## tetragonal Al8EuIr4 in I4/mmm
PBE+U results
volume: 16.2 Å^3/atom

## FeNi2B3 in C2/m, +0.75% shear strain between [100] and [010]
DFT (PBE) results
electronic density of states near the Fermi level (within about 0.4 eV): 0.450 states/eV per atom
spin polarization P close to the Fermi level: -16.92 %
maximum atom-resolved spin moment: 0.746 μB
total energy per atom referenced to zero strain: 0.212 meV/atom
stress in shear: 1.124 GPa

## zincblende zinc selenide, -2% uniaxial strain along [111]
RPBE results
total energy per atom referenced to zero strain: 2.652 meV/atom
stress along the uniaxial loading direction (positive for tension): -1.769 GPa

## rhombohedral LaMg2Pd9 in R-3m
PET-OMat-S (machine-learned potential) results
volume: 18.0 Å^3/atom

## tetragonal CdF4Pb in P4/mmm
GLLB-SC results
remark: doubtful
directionally averaged hole effective mass (harmonic mean): 2.531 mₑ

## orthorhombic CoGePtSi in Pmn21
PET-OMat-S (machine-learned potential) results
bulk elastic modulus: 165 GPa

## LaScO3 in P3m1
SevenNet-0+D3(BJ) (machine-learned potential) results
volume: 13.8 Å^3/atom
experimental value: LaScO3 (Pnma): volume = 13.31 Å³/atom (diffraction)

## rhombohedral LiNaNbSe6Ta in R3
DFT (PBE) results
density ρ: 5.434 g cm⁻³
average nearest-neighbor distance: 2.521 angstrom
unit-cell edge length a: 6.840 angstrom
c-axis length: 17.60 angstrom
d_avg (Se site to first-shell neighbours): 2.681 angstrom

## monoclinic InN6Sc5 in C2/m
DFT (r2SCAN) results
directionally averaged hole effective mass (harmonic mean): 0.417 mₑ

## triclinic Al2N4NbO2Ta in P1, -2.4% uniaxial strain along [100]
DFT (PBE) results
volume: 16.4 Å^3/atom

## Sc2InAlN4 in C2/m, +2.4% uniaxial strain along [100], other dimensions held
DFT (PBEsol) results
remark: without LO-TO splitting
top zone-centre optical mode: 631 cm^-1

## tetragonal AgAlCo in I4mm, +4.5% biaxial strain in the (001) plane, other dimensions held
DFT (PBEsol) results
softest optical mode frequency at q = 0 (negative if unstable): 111.9 cm^-1